DFT results

Q: What does DFT-PBEsol give for HfZrSr2S6 in P-3m1, trigonal (P = 4.5 GPa)?
A: The cell volume per atom is 21.5 Å³/atom.

Task: estimate the DFT-PBE result for NbV3Li2O8 in R-3m, rhombohedral.
Answer: DOS near EF (about ±0.4 eV) 0.485 states/eV per atom and spin polarisation near the Fermi level 66.49 %

Q: What does WC give for niobium arsenide (NbAs) in I41md, tetragonal (biaxially strained by +1% in the (001) plane)?
A: The cell volume per atom is 17.5 Å³/atom.
In the lab, unstrained NbAs (I41md) shows a volume of 17.39 Å³/atom (diffraction).

Task: estimate the DFT-r2SCAN result for Ni4GeSn in P-6m2, hexagonal.
Answer: DOS near EF (about ±0.2 eV) 0.593 states/eV per atom